DFT results

| compound | space group | system | theory | remark | result | experiment |
|---|---|---|---|---|---|---|
| BaCoC2O6 | R-3m | ferromagnetic order | HSE | - | net moment 0.30 μB/atom | - |
| PdNbSe | P213 | - | GGA-PBEsol | - | energy of formation -0.16 eV/atom | - |
| HfVO4 | P4/nmm | - | LAK | doubtful: it includes the strain energy of another functional's geometry | energy of formation -3.09 eV/atom | - |
| NaHgPS4 | I-4 | - | HSE | - | mean electron mass 0.46 m_e | - |
| PbSnS2 | Amm2 | (001)-plane biaxial strain: -1% | r2SCAN+rVV10 | - | lattice constant a 4.104 Å; lattice constant b 4.060 Å; lattice constant c 11.70 Å; density 6.645 g/cm³; mean distance to the nearest neighbour 2.645 Å; shortest distance from Sn to its first shell of neighbours 2.526 Å | unstrained PbSnS2 (teallite, Pnma): density 6.4 g/cm³ |
| BaSrCa2As2O | I4mm | - | SevenNet-l3i5 (machine-learned potential) | - | energy of formation -1.73 eV/atom | - |
| MnP-type IrSi | - | uniaxially strained by +4.5% along [010] | OFR2 | - | density of states within about 0.2 eV of the Fermi level 0.523 states/eV per atom; energy relative to the unstrained cell 6.440 meV/atom; uniaxial stress, positive in tension 2.300 GPa | - |
| CoGaAl2 | Cmcm | (010)-plane biaxial strain: -2% | HSE | - | volume 13.5 Å³/atom | - |
| wurtzite InP | - | [0001], [1-100] shear strain component = +0.75% | GFN1-xTB (tight binding) | - | energy relative to the unstrained cell 0.097 meV/atom; shear stress 0.152 GPa | - |
| ScRh2Ga | Cmcm | - | MACE-MPA-0 (machine-learned potential) | - | volume 15.8 Å³/atom | - |
| Fr2ZnCdAs2 | P-6m2 | (0001)-plane biaxial strain: +0.5% | PET-MAD-S 1.6 (machine-learned potential) | - | volume 34.6 Å³/atom | - |
| Fe5RhNi2 | I4/mmm | - | PBEsol+DMFT | - | largest lasting moment of a d shell in the paramagnet 1.867 μB; largest instantaneous moment of a d shell 2.406 μB | - |
| pyrochlore Lu2V2O7 | - | spin-paired calculation | r2SCAN-L | - | volume 11.1 Å³/atom | - |
| In6P3AsSb2 | P3m1 | +2% uniaxial strain along [0001] | r²SCAN | - | mean transverse strain -0.442 % | - |
| Pd8Ge | I4/mmm | - | HSE12 | - | calculated band gap 0.00 eV | - |
| Li10Zn4O9 | P42/nmc | - | r2SCAN+D3(BJ)-ATM | - | mean electron mass 0.53 m_e | - |
| Si4H11NO2Te | Pmn21 | - | rVV10 | - | energy of formation -0.07 eV/atom | - |
| MgO | - | - | rVV10 | - | volume 9.6 Å³/atom | volume 9.34 Å³/atom (diffraction) |
| C6Cl4S4 | P21/c | +1.2% uniaxial strain along [001] | vdW-DF-cx | - | mean electron mass 1.64 m_e | - |
| Ba3Nb2SnO9 | P-3m1 | (10-10)-plane biaxial strain: -2% | r²SCAN | - | calculated band gap 0.00 eV | - |
| Ba2MgBi2 | Cmc21 | - | BLYP | doubtful: it includes the strain energy of another functional's geometry | energy of formation -0.98 eV/atom | - |
| Ca6As3P | Cm | - | r²SCAN | - | mean electron mass 0.60 m_e | - |
| Sr5CaCd4 | P4/mmm | - | GGA-PBEsol | - | volume 34.3 Å³/atom | - |
| SnPt4S3Se7 | P3m1 | - | GFN1-xTB (tight binding) | - | volume 18.0 Å³/atom | - |
| stannite-type Cu2HgGeS4 | - | - | HSE | - | calculated band gap 1.18 eV | Cu2HgGeS4 (high-temperature orthorhombic, Pmn21): band gap 1.6 eV |
| DyCuOSe | P4/nmm | (100)-plane biaxial strain: -2.25% | MACE-MPA-0 (machine-learned potential) | - | energy relative to the unstrained cell 7.743 meV/atom; mean in-plane stress, positive in tension -3.401 GPa | - |
| SrPd2In | Pmma | (001)-plane biaxial strain: +2% | r²SCAN | - | density of states within about 0.2 eV of the Fermi level 0.386 states/eV per atom; energy relative to the unstrained cell 6.551 meV/atom; mean in-plane stress, positive in tension 2.275 GPa | - |
| In6Te2S | C2/m | - | PET-MAD-S 1.6 (machine-learned potential) | - | volume 29.7 Å³/atom | - |
| PbHgZnTe3 | I4mm | pressurized to 4 GPa | PET-MAD-S 1.6 (machine-learned potential) | - | volume 27.1 Å³/atom | - |
| Mg2Sc3MnS8 | R-3m | - | rMS-RPBEl | - | net moment 0.29 μB/atom | - |
| Hf2TaVGe2 | Immm | - | MACE-MPA-0 (machine-learned potential) | - | energy of formation -0.59 eV/atom | - |
| USb2 | P4/nmm | uniaxially strained by +1.5% along [100] | LDA | - | density of states within about 0.4 eV of the Fermi level 2.221 states/eV per atom; largest spin moment on one atom 1.678 μB; energy relative to the unstrained cell 1.186 meV/atom; uniaxial stress, positive in tension 1.023 GPa | unstrained USb2 (ZrSiS type, P4/nmm): ordered moment 1.9 μB (for U) |